vdW-DF2 gives Mn₂NiAg (space group P4/mmm) a D(E) averaged from about 0.2 eV below to about 0.2 eV above EF of 0.662 states/eV per atom, an average Fermi velocity of 3.539 10⁵ m/s, a spin polarisation of the electronic states near the Fermi level of -59.52 % and a largest on-site spin moment of 3.692 Bohr magnetons.
DFT (PBE) predicts that Ba₃Ti₂SnO₉ (space group Cmmm) ((001)-plane biaxial strain: -3%, cell clamped out of plane) (remark: doubtful) has a conduction-band effective mass of 1.44 m_e.
DFT (PBEsol) gives VTi₂ZrN₄ (space group P2/m) a volume per atom of 9.8 Å³ per atom.
In the lab, GeO2 (P42/mnm) shows a formation enthalpy of -580.1 kJ/mol (298.15 K). LAK predicts that argutite (germanium dioxide) (remark: doubtful: it includes the strain energy of another functional's geometry) has an E_form of -1.87 eV atom⁻¹.
PET-MAD-S 1.6+D3(BJ) (machine-learned potential) gives ZnBiAlS₄ (space group I-4) a lowest optical-branch frequency at the BZ center (negative for an imaginary mode) of 62.91 cm⁻¹.
When Si (Fd-3m) is measured, the hole mass is 0.49 m_e (300 K). SCC-DFTB (tight binding) predicts that hexagonal diamond silicon has a hole effective mass (harmonic mean over directions) of 0.209 m_e.
SevenNet-l3i5+D3(BJ) (machine-learned potential) gives ordered Sc₀.₅In₀.₅N (space group Fd-3m) an isotropic aggregate VS of 3.679 km s⁻¹ and a θD from elastic constants of 533.2 K.
r2SCAN meta-GGA gives IrCoSi2 (space group Pmc21) (remark: doubtful: it includes the strain energy of another functional's geometry) an E_form of -0.58 eV atom⁻¹.
DFT (PBE) predicts that ZnSiO3 (space group C2/m) (+3% uniaxial strain along [010]) has a longest Zn–X distance (X = first-shell neighbor) of 2.031 angstrom and an avg. transverse strain εT of -0.572 %.
HSE06 hybrid DFT predicts that a 2D form of ordered In₀.₅Ga₀.₅Te (remark: doubtful) has an E_vac − E_VBM of 5.80 eV.
RPBE predicts that a 2D form of VFeCl₆ (lattice fixed to that of VFeBr₆) has a total magnetic moment per atom of 0.38 μB/atom.
DFT (PBE) predicts that CuPt-ordered In₀.₅Al₀.₅P (remark: without LO-TO splitting) has a highest-frequency Γ mode without LO–TO splitting of 408 cm⁻¹.
DFT (PBE) gives HfNb₂CN₂ (space group Immm) a D(E) averaged from about 0.4 eV below to about 0.4 eV above EF of 0.395 states/eV per atom.
DFT (PBE) predicts that InGaAl2N4 (space group P-42m) (+6.75% shear strain between [110] and [001]) has a conduction-band effective mass of 0.19 m_e.
LAK predicts that W3MoS4Te4 (space group Pm) (remark: doubtful: it includes the strain energy of another functional's geometry) has an E_form of -0.33 eV atom⁻¹.
DFT (PBE) gives GaAl₂ (space group P-3m1) (+3% strain along the [0001] axis, no transverse cell relaxation) (remark: without LO-TO splitting) a highest-frequency Γ mode without LO–TO splitting of 230 cm⁻¹.
r²SCAN+D3(BJ) gives ordered Hf₀.₅Zr₀.₅SnS₄ (space group Pm) ((001)-plane biaxial strain: -1%) a hole effective mass (harmonic mean over directions) of 0.609 m_e.
DFT (PBEsol) predicts that ordered Si₀.₅Sn₀.₅ (space group P3m1) has a D_calc of 4.535 g/cm3, a mean nearest-neighbour (NN) spacing of 2.592 angstrom, a unit-cell parameter a of 4.232 angstrom, a unit-cell edge length c of 17.33 angstrom and a ⟨dNN⟩ (Sn site, 4-fold coordination) of 2.594 angstrom.
DFT (PBEsol) predicts that ScLiSTe (space group Pmm2) has a Hill-averaged shear modulus GH of 30.92 GPa, an E_Hill of 77.93 GPa, a νH of 0.260, a polycrystalline longitudinal elastic wave velocity vl of 4.857 km s⁻¹, an isotropic aggregate VS of 2.765 km s⁻¹ and a θD from elastic constants of 328.0 K.
DFT (PBE) gives γ′-tetracobalt nitride a total magnetic moment per atom of 1.26 μB/atom.
LAK gives SrCaFe2O6 (space group P4/mmm) a total magnetic moment per atom of 0.79 μB/atom.
revPBE+D3(BJ) predicts that alpha-NaOH (space group Cmcm) (-1.5% uniaxial strain along [100], other dimensions held) (remark: doubtful) has a hole effective mass (harmonic mean over directions) of 2.356 m_e.
SevenNet-l3i5 (machine-learned potential) gives ordered Zr₀.₂₅Ti₀.₇₅O₂ (space group Cmmm) (shear strain of +4.5% between the [100] and [010] directions) (remark: without LO-TO splitting) a highest-frequency Γ mode without LO–TO splitting of 754 cm⁻¹.
DFT (PBEsol) predicts that In₅GaSb₆ (space group Pm) (under uniaxial strain of -1.2% in the [010] direction) has a unit-cell parameter a of 7.934 angstrom, a unit-cell parameter b of 4.529 angstrom, a unit-cell edge length c of 11.20 angstrom, a D_calc of 5.672 g/cm3, a mean nearest-neighbour (NN) spacing of 2.762 angstrom and a shortest In nearest-neighbour distance of 2.796 angstrom.
rSCAN predicts that CoAuCu (space group P3m1) (external pressure of 7.5 GPa) has a total magnetic moment per atom of 0.00 μB/atom.
WC predicts that Cd₂AsCl (space group R3m) ((0001)-plane biaxial strain: +1.6%) has a volume per atom of 28.2 Å³ per atom.
DFT (PBE) gives LiMnF₃ (space group P6₃22) (remark: not the ground state) a D_calc of 3.511 g/cm3, a mean nearest-neighbour (NN) spacing of 2.042 angstrom, a unit-cell parameter a of 5.178 angstrom, a unit-cell edge length c of 4.843 angstrom and a smallest separation between any manganese atom and another atom of 2.159 angstrom.
DFT-LDA gives In₂SbBi (space group P4mm) (remark: without LO-TO splitting) a highest-frequency Γ mode without LO–TO splitting of 139 cm⁻¹.
r2SCAN meta-GGA predicts that Mg₂ScNbO₆ (space group P4/mmm) has a conduction-band effective mass of 0.34 m_e.
PET-OMAD-S (machine-learned potential) gives ordered In₀.₈₇₅Al₀.₁₂₅N (space group Pm) a Hill-averaged shear modulus GH of 54.96 GPa, an E_Hill of 145.6 GPa, a νH of 0.324, an empirically predicted hardness HV of 8.299 GPa, a polycrystalline longitudinal elastic wave velocity vl of 5.662 km s⁻¹ and an isotropic aggregate VS of 2.886 km s⁻¹.
DFT-LDA gives chromium diselenide (CrSe₂) (space group P-3m1) a total magnetic moment per atom of 0.72 μB/atom.
DFT (PBEsol) gives Sr₂HfRuO₆ (space group I4/m) ((001)-plane biaxial strain: +1%) an ε⊥ (normal to the (001) plane) of -0.522 %.